First-principles data

When unstrained InGaO3 (β-Ga2O3 type, C2/m) is measured, the band gap is 3.3 eV (approximate).
Q: What does SOGGA give for hexagonal InGaO₃ (under +1.5% shear between [11̄00] and [0001])?
A: The calculated energy band gap is 1.5 eV.

Q: What does HSE12 give for CaGdPTe (space group R3m)?
A: The calculated energy band gap is 1.1 eV.

Q: What does mBJ give for ordered Mg₀.₅Cd₀.₅Te (space group Pmn2₁)?
A: The calculated energy band gap is 2.4 eV.

Q: What does r²SCAN give for Mo6C5 (space group C2/m)?
A: The calculated energy band gap is 0.0 eV.

Q: What does HSE12 give for NbZrPt₂S₈ (space group C2/m)?
A: The calculated energy band gap is 0.0 eV.

Q: What does evGW@r²SCAN give for In₂Ga₂Te₃Se₃ (space group Cm) (same cell size and shape as In₂Ga₂Te₃S₃)?
A: The calculated energy band gap is 1.3 eV.

Q: What does r²SCAN give for MgPt₂Al (space group P4/mmm)?
A: The calculated energy band gap is 0.0 eV.

Task: estimate the HSE06+D3 result for C₁₆H₈F₆O₆S₂ (space group P1̄) (at 3 GPa).
Answer: calculated energy band gap 2.5 eV

Task: estimate the vdW-DF-cx result for ZnAg₃ (space group Pm3̄m).
Answer: calculated energy band gap 0.0 eV

Experimentally, Sn (α, Fd-3m) at ambient pressure has a band gap of 0.0 eV (300 K).
Q: What does SCAN give for bcc Sn (space group Im-3m) (at 4.5 GPa)?
A: The calculated energy band gap is 0.0 eV.

Task: estimate the HSE result for Sn₃SeTe₂ (space group I4/mmm) (same cell size and shape as Pb₃SeTe₂).
Answer: calculated energy band gap 0.0 eV

Q: What does DFT-LDA give for HfZrSi₂C₄ (space group P3m1) ((0001) in-plane biaxial strain of +4.5%, no out-of-plane cell relaxation)?
A: The calculated energy band gap is 1.0 eV.

Q: What does HSE give for RhPtNiGa (space group F4̄3m) ((110) biaxial strain, ε = +0.75%)?
A: The calculated energy band gap is 0.0 eV.

Measurements on BiO2 (C2/c) find an optical gap of 2.0 eV (at an unstated temperature).
Task: estimate the HSE result for BiO2 (space group I41/amd).
Answer: calculated energy band gap 0.0 eV

Task: estimate the rVV10 result for TaPt₃Se₈ (space group C2/m) (at 4 GPa).
Answer: calculated energy band gap 0.0 eV

Q: What does GW (G0W0 from PBEsol) give for WMoAs₂Br₂ (space group P3m1) ((0001) biaxial strain, ε = -2%)?
A: The calculated energy band gap is 0.8 eV.